Calculated properties

Compound, Space group, Case, Method, Remark, Result, measured
Ni₂BaPAs, P4mm, ferromagnetic order, rVV10, doubtful: it includes the strain energy of another functional's geometry, formation energy from the elements -0.6 eV/atom, -
B2 RuTi, -, +1.6% biaxial strain parallel to (110), GGA-PBEsol, -, theoretical bandgap energy 0.0 eV, "unstrained RuTi (B2, Pm-3m): band gap 0 eV (a metal, no gap)"
VZn₄N₄, P-43m, -, MACE-MPA-0 (machine-learned potential), without LO-TO splitting, highest Γ-point phonon frequency 539 cm⁻¹, -
ZrPbO₂Se, P4/mmm, -, r²SCAN, -, effective mass of electrons 0.16 m₀, -
NiCo₂, P4/nmm, -, LDA, -, average volume per atom 10 Å³/atom, -
BaCl2, Pnma, -, PET-OMAD-S+D3(BJ) (machine-learned potential), -, average volume per atom 27 Å³/atom, volume 29.24 Å³/atom (diffraction)
NbTl₃Se₄, I-43m, same cell size and shape as Tl₃VSe₄, HSE, -, theoretical bandgap energy 2.7 eV, -
chalcopyrite silver thiogallate, I-42d, -, PET-OMAD-S+D3(BJ) (machine-learned potential), -, average volume per atom 20 Å³/atom, volume 21.30 Å³/atom (diffraction)
HfWN2, P3m1, on the lattice of TiWN2, rSCAN, -, DOS near EF (about ±0.2 eV) 0.206 states/eV per atom; average electron speed at the Fermi level 2.562 10⁵ m/s, -
Al₂NiCo, P2₁, -2% [100] uniaxial strain, r²SCAN, -, unit-cell parameter a 4.474 angstrom; cell parameter along the b axis 4.586 angstrom; cell length c 4.596 angstrom; crystallographic density Dx 6.044 g/cc; ⟨dNN⟩ 2.368 angstrom; shortest Al–X distance (X in the first shell) 2.352 angstrom, -
Hf4ZrSe10, -, sheet, GGA-PBEsol, -, CBM depth below vacuum 5.1 eV, -
W₂TaN₃, Amm2, -, LAK, doubtful: it includes the strain energy of another functional's geometry, formation energy from the elements -0.4 eV/atom, -
GeSb₂Se₄, R3m, -, GGA-PBEsol, doubtful: it includes the strain energy of another functional's geometry, formation energy from the elements -0.3 eV/atom, -
wurtzite indium antimonide, P6₃mc, +1.2% [11-20] uniaxial strain, GGA-PBE, -, average volume per atom 37 Å³/atom, unstrained InSb (F-43m): volume 34.12 Å³/atom (diffraction)
tantalum nitride, P6₃/mmc, -, LDA (VWN), -, DOS near EF (about ±0.2 eV) 0.172 states/eV per atom; average electron speed at the Fermi level 4.382 10⁵ m/s, -
AlRuLa₂O₆, Fm-3m, -, MACE-MPA-0 (machine-learned potential), -, polycrystalline P-wave velocity 6.229 km/s; polycrystalline transverse sound velocity 2.933 km/s; Debye temperature from elastic constants 430.8 K, -
Cu₂AgNi, R3m, "[0001] axis strained by +2%, remaining dimensions unchanged", EAM (force field), -, strain energy 3.346 meV atom⁻¹; applied uniaxial stress (σ > 0 for tension) 3.950 GPa, -
W₂MoTa, P2/m, -, GGA-PBEsol, -, lowest optical phonon frequency at Γ (imaginary shown as negative) 145.9 cm⁻¹, -
B2 MgTl, Pm-3m, +1.5% biaxial strain in the (001) plane, GGA-PBEsol, -, DOS near EF (about ±0.2 eV) 0.388 states/eV per atom; average electron speed at the Fermi level 12.63 10⁵ m/s; half-trace of the in-plane stress tensor (compression negative) 0.758 GPa, -
GeSiO₄, P1, "P1 chemical order, 50% hetero-pairs", HSE06@PBE, -, theoretical bandgap energy 5.9 eV, -
Hf₃Sr₂BaO₉, P-3m1, -, GGA-PBE, -, theoretical min. direct gap 3.951 eV, -
Zr₂SnPbO₆, P4/mmm, -, GGA-PBEsol, -, lowest optical phonon frequency at Γ (imaginary shown as negative) -167.9 cm⁻¹, -
CdSnSe₂, P4/mmm, -, GGA-PBEsol, -, DOS near EF (about ±0.2 eV) 0.202 states/eV per atom; average electron speed at the Fermi level 7.329 10⁵ m/s, -
zirconium carbosulfide MAX phase, -, +1.2% biaxial strain parallel to (11-20), PET-OMAD-S (machine-learned potential), -, average volume per atom 15 Å³/atom, unstrained Zr2CS (P63/mmc): volume 15.12 Å³/atom (diffraction)
GeSi₃, R3m, +1.2% biaxial strain parallel to (0001), GGA-PBEsol, -, strain perpendicular to the (0001) plane -0.515 %, -
Cd4S2SeTe, P3m1, -, Stillinger-Weber (force field), -, average volume per atom 28 Å³/atom, -
Cu₂Pt, I4/mmm, -, MACE-MPA-0 (machine-learned potential), doubtful: it relaxed to a cell whose proportions differ from the given one's by over 8%, average volume per atom 13 Å³/atom, -
GaCs₃Cl₆, Fm-3m, -, GGA-PBEsol, -, crystallographic density Dx 3.346 g/cc; ⟨dNN⟩ 2.758 angstrom; unit-cell parameter a 11.06 angstrom; mean bond length between the Ga site and its 6 nearest neighbours 2.364 angstrom, -
wurtzite gallium arsenide, -, -, r²SCAN, -, average volume per atom 23 Å³/atom, GaAs (F-43m): volume 22.59 Å³/atom (diffraction)
MoSnCaO₆, P312, -, GGA-PBEsol, without LO-TO splitting, highest Γ-point phonon frequency 732 cm⁻¹, -
TaAlPb₂O₆, P4/mmm, -, GW (G0W0@PBE), -, theoretical bandgap energy 2.8 eV, -
AsNbO₄, Pna2₁, +1.6% [001] uniaxial strain, GGA-PBE, -, direction-averaged hole mass mh (harmonic mean) 4.707 m₀, -